Simulation summary

Formula  Space group  Case  measured  Functional  Remark  Result
monoclinic zirconium trisulfide (ZrS₃)  P2₁/m, monoclinic  -  formation enthalpy -619.8 kJ/mol, or -1.606 eV/atom (powder, assessed value from Chemical Thermodynamics of Zirconium)  r2SCAN+rVV10  -  formation enthalpy -1.44 eV/atom
BaBe2(PO4)2  P-3m1  -  -  DFT-r2SCAN  -  net magnetization 0.00 μB per atom
LiZrVO4  Imma  -  -  r2SCAN+U+rVV10  -  largest site-resolved magnetic moment 1.52 μ_B; saturation magnetization 0.00 T; E(lowest non-FM order) − E(FM) -5 meV per magnetic atom
DyTi2Ga4  I4/mmm  -  -  PBEsol+DMFT at 600 K with a fixed double counting, paramagnetic  4f levels left out; 4f moments left out  Eg (DMFT, paramagnetic) 0.0 eV; DMFT mass enhancement 1.28; DMFT Sommerfeld coefficient Cel/T per formula unit 20.6 mJ/(mol K²); maximum instantaneous local moment along a single axis (DMFT) 1.67 μ_B; largest long-lived local moment along one axis in paramagnetic DMFT 0.36 μ_B
SbSe2  C2/m  -  -  r2SCAN+rVV10  -  mean atomic volume 27.4 Å³/atom
hexagonal Ba₄Ir₂O₉  P6₃/mmc, hexagonal  double counting: following, bands: r2scan, kelvin: 600  -  r2SCAN+DMFT at 600 K  -  smaller of the magnetic-ion shares of the valence and conduction band edge states in DMFT, taken as 0 when no gap exists or a wide band sets it 0.00 %
BaSi4O9  P-6c2  -  -  r2SCAN+rVV10  -  mean atomic volume 12.2 Å³/atom
orthorhombic silicon monoselenide (SiSe)  Pnma, orthorhombic  -  -  DFT-HSE06  -  calculated band gap 0.41 eV
CaLa2Ag4Al7  Immm  -  -  DFT-r2SCAN  -  elastic shear modulus 45.2 GPa; Young modulus 113 GPa
hexagonal Cu(CO₃)(OH)  P6₃/m, hexagonal  -  -  r2SCAN+rVV10  -  K0 20 GPa
CaIn2SnN4  I-42m  (100) surface  -  DFT-r2SCAN  -  surface energy 1.11 J/m^2
cubic Ba₂ScSbO₆  Fm-3m, cubic  -  -  diffusion Monte Carlo on cohesion (with LDA's fixed nodes)  -  diffusion Monte Carlo cohesive energy 5.65 eV/atom